bismuth nickelate (P2_1/m)
functional: HSE06 hybrid DFT
sizes of the largest moments within atomic spheres (Ni): 1.68 μB
experiment: BiNiO3 (P-1): ordered moment = 1.76 μB (for Ni, 5 K, neutron powder diffraction)

CdVO3 (Pnma)
functional: HSE06 hybrid DFT
sizes of the largest moments within atomic spheres (V): 0.72 μB

Rb2KVCl6 (C2/m)
functional: HSE06 hybrid DFT
sizes of the largest moments within atomic spheres (V): 1.75 μB